PBE+D3(BJ) gives a sheet of MoReS4 (C2/m) (5 layers) a density of states within about 0.2 eV of the Fermi energy of 0.453 states/eV per atom. vdW-DF gives L12 Fe3Ni (Pm-3m) a net magnetization of 1.72 μB/atom. r2SCAN gives the (110) face of MnFePtNi (No. 99) (thickness t = 7.6 Å) a net magnetization of 2.06 μB/atom. MACE-MPA-0 (machine-learned potential) predicts that the (100) face of lithium metagermanate (Li₂GeO₃) (No. 36) (thickness t = 4.8 Å) has a surface energy σ of 0.61 J/m². PBE predicts that Y₂CH₂ (No. 164) (remark: doubtful) has a density of states within about 0.2 eV of the Fermi energy of 0.086 states/eV per atom. LDA predicts that the (010) face of In₂Ga₂AlAs₅ (No. 8) (thickness t = 4.1 Å) has a surface energy σ of 0.62 J/m². PBE predicts that the (110) face of WGeSi (No. 107) (thickness t = 4.6 Å) (remark: doubtful: it includes the strain energy of another functional's geometry) has a surface energy σ of 1.90 J/m². r2SCAN gives Al2GeSiO7 (Cm) (remark: doubtful: it includes the strain energy of another functional's geometry) a formation energy of -2.81 eV/atom. PBE predicts that SnSiC₂ (No. 186) has a formation energy of 0.41 eV/atom. PW91 gives the (100) surface of LiAlBr4 (Cmmm) (4.2 Å film) an E_vac − E_F of 5.98 eV. PBE gives GaAl₂BN₄ (No. 39) a mean atomic volume of 9.6 Å³ per atom. MACE-MPA-0 (machine-learned potential) predicts that Ti substituting for Nb in Ta3Nb2C5 (R-3m) (1 in 8) has a substitution energy of -0.98 eV. optB88-vdW gives Si₂CGe (No. 156) (remark: doubtful: it includes the strain energy of another functional's geometry) a formation energy of 0.43 eV/atom. PBE gives a sheet of CrSiTeS2 (remark: not the ground state) a net magnetization of 0.60 μB/atom. vdW-DF predicts that a neutral vacant O site (next to 1 Pd) in Sr₂PdO₃ (No. 71) (in-plane strain: +3.6% biaxial, plane: (001), cell size: 30 atoms, μ_i = μ_i(pure element)) (remark: doubtful: it includes the strain energy of another functional's geometry) has a defect formation energy of 3.74 eV. HSE06@PBE gives the (10-10) surface of Li3N (P6/mmm) (12.5 Å film) an electron affinity (EA) of 1.76 eV. PBE gives VCoSi (No. 62) a mean atomic volume of 12.0 Å³ per atom. Experimentally, VCoSi (Pnma) has a volume of 12.23 Å³/atom (293 K, diffraction). PBE gives In₅NP₂As₂ (No. 160) a lattice parameter a of 4.157 Å, a c-axis length of 51.09 Å, a crystallographic density D_x of 5.210 g/cm3, a mean distance to the closest neighbouring atom of 2.486 Å and a shortest interatomic distance d_min of 2.185 Å. PBEsol predicts that substitutional Si on the Al site (site 2 of 2) in InGaAl₂O₆ (No. 146) (site fraction 1/8) has a computed largest energy gap near the Fermi level of 2.884 eV and a computed energy gap between occupied and unoccupied states of 0.000 eV. PBE predicts that the (112̄0) face of TiMoC (No. 156) (thickness t = 6.0 Å) has a mean distance to the closest neighbouring atom of 2.048 Å, a geometric slab thickness excluding atomic radii of 4.529 Å and a shortest interatomic distance d_min of 1.976 Å. revPBE gives the (100) face of α-PbO2-type titanium(IV) oxide (thickness t = 4.6 Å) an electron affinity (EA) of 4.66 eV. Experiment gives TiO2 (rutile, P42/mnm) an electron affinity of 4 eV. WC predicts that the (001) surface of VW2Si6 (Fmmm) (20.4 Å film) has an E_vac − E_F of 4.31 eV. PBEsol gives an ultrathin sheet of HfZrSn₂Te₈ a density of states within about 0.4 eV of the Fermi energy of 0.398 states/eV per atom. PET-OMat-S (machine-learned potential) predicts that substitutional Al on the Hg site in K₂HgO₂ (No. 139) (site fraction 1/5) has a substitution energy of -2.22 eV. PBE predicts that substitutional Cl on the Se site in ZrSSe (No. 74) (site fraction 1/8) has a substitution energy of -0.86 eV. WC predicts that rock-salt PbTe (Fm-3m) has a mean atomic volume of 33.9 Å³ per atom. As measured, it has a volume of 33.61 Å³/atom (298 K, diffraction). PBE+D3 gives the (110) face of cadmium monoxide (CdO) (No. 216) (thickness t = 14.6 Å) an electron affinity (EA) of 5.13 eV. PBEsol gives the (100) face of AuPb₂Sn₂ (No. 41) (thickness t = 10.4 Å) a computed band gap E_g of 0.00 eV. LDA gives the (110) face of nickel disilicide (NiSi₂) (No. 225) (thickness t = 7.7 Å) an E_vac − E_F of 4.81 eV. Experimentally, NiSi2 (Fm-3m) has a work function of 5.03 eV. PBEsol gives substitutional Ge on the C site (next to 6 Ta) in TiTa₃Al₂C₂ (No. 156) (site fraction 1/8) a density of states within about 0.4 eV of the Fermi energy of 0.375 states/eV per atom. rev-vdW-DF2 gives a neutral vacant Te site (next to 3 Sc) in ScGe₂SbTe₅ (No. 156) (36-atom cell, μ_i = μ_i(pure element)) a defect formation energy of 3.24 eV. LDA predicts that a neutral vacant Hf site in cubic Laves phase HfFe₂ (simulation box of 24 atoms) has a density of states within about 0.4 eV of the Fermi energy of 1.092 states/eV per atom, a near-E_F spin polarization of -4.60 %, a total spin moment m_s of the cell of 22.21 μB and a largest local spin magnetic moment μ_spin of 1.722 μB.